14H-silicon carbide, +1% (0001) biaxial strain; Tersoff (force field); volume: 10.3 Å³ per atom [observed: unstrained SiC (P3m1): volume 10.35 Å³/atom (diffraction)]
ClGa2N (space group P-6m2), external pressure of 4 GPa; rev-vdW-DF2; volume: 17.9 Å³ per atom
ordered ZnSe0.5S0.5 (space group P-4m2), +1% (001) biaxial strain; PBE+D3(BJ); volume: 21.1 Å³ per atom
AlB2-type molybdenum diboride; GGA-PBE; volume: 8.8 Å³ per atom [observed: volume 8.36 Å³/atom (diffraction)]
tetragonal barium titanate (space group P4mm); GGA-PBE; volume: 13.4 Å³ per atom [observed: volume 12.81 Å³/atom (298 K, diffraction)]
CsF2Tl (space group P4/mmm); PET-MAD-S 1.6 (machine-learned potential); volume: 24.5 Å³ per atom
SbVSe4 (space group P-6m2), spins alternating (0001) planes; LDA; volume: 21.8 Å³ per atom
aluminum tantalate (space group P-4m2); rSCAN; volume: 9.8 Å³ per atom [observed: AlTaO4 (C2/m): volume 11.73 Å³/atom (diffraction)]
Ge4SeSnTe4 (space group Cm); revTPSS; volume: 26.9 Å³ per atom
ordered In0.5Al0.5N (space group Cm), +0.8% (001) biaxial strain; MACE-MPA-0 (machine-learned potential); volume: 13.2 Å³ per atom
marcasite-type ruthenium diantimonide; GGA-PBE; volume: 21.8 Å³ per atom [observed: volume 21.05 Å³/atom (diffraction)]
FePt2Ni5 (space group P4/mmm), +1.5% biaxial strain in the (001) plane; EAM (force field); volume: 11.6 Å³ per atom
ordered Ge0.5Sn2.5N4 (space group Pm); r²SCAN; volume: 15.8 Å³ per atom
low-temperature 4H-strontium manganite; SevenNet-l3i5+D3(BJ) (machine-learned potential) (remark: not the ground state); volume: 12.1 Å³ per atom [observed: SrMnO3 (P63/mmc): volume 11.64 Å³/atom (diffraction)]
KScHf2O6 (space group Amm2); r²SCAN; volume: 13.6 Å³ per atom
ordered TiSi0.5Ge0.5 (space group C2/m); GGA-PBEsol; volume: 14.9 Å³ per atom
Co2IrNi (space group P3m1); PET-OMat-S (machine-learned potential); volume: 12.1 Å³ per atom
Ge2OTeZr2 (space group P4mm), external pressure of 2.5 GPa; GGA-PBE; volume: 18.5 Å³ per atom
CaI4Li2 (space group P-42m); GGA-PBEsol; volume: 38.9 Å³ per atom
SnSi3C4 (space group P3m1), +1.5% biaxial strain in the (0001) plane; PET-OMAD-S (machine-learned potential); volume: 12.0 Å³ per atom
AlB4P5 (space group Cm); GFN1-xTB (tight binding); volume: 13.7 Å³ per atom
4H-zinc sulfide; SevenNet-l3i5 (machine-learned potential); volume: 20.3 Å³ per atom [observed: volume 19.81 Å³/atom (4-layer polytype, diffraction)]
GeN4Sn2Zn (space group I-4), -1.6% (001) biaxial strain; CHGNet 0.3.0 (machine-learned potential); volume: 14.2 Å³ per atom
MoN2Ti (space group P63/mmc), -1% (0001) biaxial strain; GGA-PBEsol; volume: 9.5 Å³ per atom
SnSi5Ge6 (space group Cm); SevenNet-l3i5 (machine-learned potential); volume: 23.0 Å³ per atom
BiO6Sn2Ta (space group I4/m); LDA; volume: 14.1 Å³ per atom
TaSe2 (space group P63/mmc); LDA; volume: 20.9 Å³ per atom [observed: volume 21.58 Å³/atom (diffraction)]
PbZnSTe (space group P4/mmm); r²SCAN; volume: 25.7 Å³ per atom
titanium phosphide (space group P-6m2); LDA; volume: 14.9 Å³ per atom
AsPZn3 (space group Cmme); PET-OMAD-S (machine-learned potential); volume: 18.8 Å³ per atom
AlAs3GaIn (space group P3m1); GGA-PBEsol; volume: 24.5 Å³ per atom
tantalum arsenide (space group I41md), -2.25% (001) biaxial strain; SevenNet-0+D3(BJ) (machine-learned potential); volume: 16.8 Å³ per atom